Calculated properties

crystal, symmetry, system, theory, remark, result, observed
monoclinic C18H16O4S2, P2_1/c, at a pressure of 4 GPa, PET-OMAD-S+D3(BJ) (machine-learned potential), -, volume 8.0 Å³/atom, "C18H16O4S2 (P21/c) at ambient pressure: volume = 10.39 Å³/atom (293 K, diffraction)"
hexagonal VCrCo6, P-6m2, -, HSE06, -, density of states within about 0.2 eV of the Fermi level 0.501 states/eV per atom, -
CuBSSe, Cc, at 16 GPa, PBEsol, -, hole mass (harmonic mean over directions) 0.318 m_e, -
orthorhombic Sr2PdPt5Al4, Cmmm, -, rev-vdW-DF2+SOC, doubtful, density of states within about 0.4 eV of the Fermi level 0.274 states/eV per atom, -
tetragonal SnTe3, P4/nmm, initialized in the P21/m phase, vdW-DF-cx, -, volume 31.3 Å³/atom, -
cubic K3SeO4F, P-43m, -, PBEsol, doubtful: two programs disagree under PBEsol, hole mass (harmonic mean over directions) 4.968 m_e, -
orthorhombic titanium orthosilicate, Pmmm, -, mBJ, -, calculated band gap 2.33 eV, -
Sr4Ru2CoNiSi4, P1, -, PBEsol, -, density of states within about 0.4 eV of the Fermi level 0.615 states/eV per atom, -